Crystal	Space group	System	measured	Method	Remark	Result
C$_{10}$H$_{4}$Br$_{2}$N$_{4}$S$_{4}$	P2$_{1}$/c	-	volume 15.41 Å³/atom (296 K, diffraction)	PET-OMat-S+D3(BJ) (machine-learned potential)	doubtful: it relaxed to a cell whose proportions differ from the given one's by over 8%	volume 15.0 Å³/atom
RuPd3Ir2Si3	Amm2	on the lattice of RuPd3Ni2Si3	-	r2SCAN	-	elastic Debye temperature 380.2 K
vanadyl phosphate (VPO$_{5}$)	P4$_{2}$/mbc	+2% strain along the [001] axis, no transverse cell relaxation	-	PET-MAD-S 1.6 (machine-learned potential)	-	energy relative to the unstrained cell 3.052 meV/atom; uniaxial stress, positive in tension 3.715 GPa
wurtzite-stannite Ag$_{2}$HgSe$_{4}$Sn	-	-	-	r2SCAN	-	formation energy -0.29 eV/atom
Mo$_{3}$V	Fm$\bar{3}$m	under 5 GPa pressure	-	SG4	-	reflectance at 589 nm 61.28 %; refractive index at 589 nm 3.958; extinction coefficient at 589 nm 4.038; refractive index at 193 nm 0.806; extinction coefficient at 193 nm 3.185
Mo$_{2}$NbW$_{4}$	Cm	-1.5% isotropic strain within the (001) plane	-	SevenNet-0 (machine-learned potential)	-	volume 16.3 Å³/atom
Cu$_{2}$O$_{2}$Sr	I4$_{1}$/amd	+2% biaxial (100) strain at constant perpendicular cell length	unstrained Cu2O2Sr (I41/amd): band gap 3.3 eV	r2SCAN	-	calculated smallest direct gap 2.021 eV
Mn$_{2}$NbNiO$_{6}$	P1	-	-	r2SCAN+rVV10	-	volume 10.7 Å³/atom